| Compound | Symmetry | Theory | Result | lab value |
|---|---|---|---|---|
| PtBiSb | #198 | HSE06 hybrid DFT | calculated band-gap energy 0.00 eV | - |
| BiZr3F15 | #2 | r2SCAN shifted to the HSE06 gap | 589 nm refractive index along an indicatrix axis inclined at 40° to b 1.62; index of refraction at 20° to the a-axis for a wavelength of 589 nm 1.63; 589 nm refractive index along an indicatrix axis inclined at 58° to b 1.64 | - |
| Cu2MgSnSe4 | P-42m | r2SCAN meta-GGA | Drude plasma frequency 0.50 eV; RMS Fermi velocity 2.49 ×10⁵ m/s; ρ_0λ product 599 ×10⁻¹⁶ Ω m²; minimum plasma frequency 0.47 eV; largest principal value of ω_p 0.52 eV; figure of merit ρλ along the optimal transport axis 583 ×10⁻¹⁶ Ω m² | - |
| LaAuIn5 | #123 | r2SCAN meta-GGA | 5d-projected local density of states at the Fermi level per eV per lanthanum atom 0.43; 4f-projected local density of states at the Fermi level per eV per lanthanum atom 0.18; 5d-projected local density of states at the Fermi level per eV per gold atom 0.098; 5s-projected local density of states at the Fermi level per eV per indium atom 0.10; 5p-projected local density of states at the Fermi level per eV per indium atom 0.29 | - |
| C17H15IO2S | #2 | r2SCAN+rVV10 | 2p-projected electron count per C site in the occupied bands 2.8; VBM-referenced center of mass of the occupied C 2p partial DOS -4.93 eV; 1s-projected electron count per H site in the occupied bands 0.7; VBM-referenced center of mass of the occupied H 1s partial DOS -5.56 eV; 2p-projected electron count per O site in the occupied bands 4.5; VBM-referenced center of mass of the occupied O 2p partial DOS -4.27 eV | - |
| TlYCrBr6 | #5 | r2SCAN+U+rVV10 | volume magnetization μ_0M 0.15 T | - |
| Hf4MoGe3 | #140 | r2SCAN meta-GGA | worst-axis ρ_0λ 33.4 ×10⁻¹⁶ Ω m² | - |
| C4H9ClN2 | #15 | r2SCAN+rVV10 shifted to the HSE06 gap | refractive index in the long-wavelength limit 1.65; electronic part of the relative permittivity (ε_el) 2.72; optical constant n at 589 nm 1.67; optical anisotropy Δn in the long-wavelength limit 0.048; Δn(589 nm) 0.051; Abbe no. 46 | - |
| dititanium nitride | #164 | r2SCAN meta-GGA | volume per atom 12.3 A^3/atom | Ti2N (I41/amd): volume = 12.58 Å³/atom (diffraction) |
| La3Cu4P4O2 | I4/mmm | r2SCAN meta-GGA | shear elastic modulus 49.8 GPa; Young's modulus 127 GPa; Poisson coefficient 0.28; ρ 6.25 g/cc; inverse volume compressibility 95.3 GPa; elastic anisotropy (universal index) 0.29 | - |
| ScMgNiRh | #99 | r2SCAN meta-GGA | Re ε_r at 633 nm wavelength -7.9; optical dielectric constant (imaginary part, 633 nm) 12 | - |
| MnPtHfO6 | P42nm | r2SCAN+U | magnitude of the spin contribution to the manganese magnetic moment in the presence of SOC 2.63 μB | - |